Computed values

Sc2Zn2AsSbO2 (P4mm) by PBEsol => formation enthalpy -1.62 eV/atom
VFeRhPt (Pmmm), +1% uniaxial strain along [001], other dimensions held by PET-OMat-S (machine-learned potential) (remark: without LO-TO splitting) => ω_max(Γ) 218 cm⁻¹
HfPtNiZn (F-43m) by PET-OMat-S (machine-learned potential) => V/N 15.4 Å³ per atom
GaBNSb (Pmc21) by LDA => V/N 15.7 Å³ per atom
Mg3ZnO4 (Pmmm), +1.2% biaxial strain in the (001) plane by PBEsol+D3(BJ) => calculated lowest direct band-gap energy E_dir 3.402 eV
SnMo4S3Se7 (P3m1) by rVV10 (remark: without LO-TO splitting) => ω_max(Γ) 325 cm⁻¹
Al2S2ClBr (Cm) by r2SCAN+D3(BJ) => calculated E_gap 3.83 eV
MgHgPb2As3P (P1) by LDA => V/N 28.2 Å³ per atom
NaMgSb (F-43m) by PBEsol (remark: without LO-TO splitting) => ω_max(Γ) 202 cm⁻¹
Na2GeBr3Cl (Amm2) by r²SCAN (remark: doubtful: the cell and its end members may not have kept one structure) => mixing energy relative to Na2GeBr4 and Na2GeCl4 in the Cmmm structure 6.946 meV per atom
SrOs2O6 (P-31m) by r²SCAN (remark: without LO-TO splitting) => ω_max(Γ) 671 cm⁻¹
15R-SiC, at 10 GPa by PBEsol => V/N 9.9 Å³ per atom; vs experiment: SiC (P3m1) at ambient pressure: volume 10.33 Å³/atom (diffraction)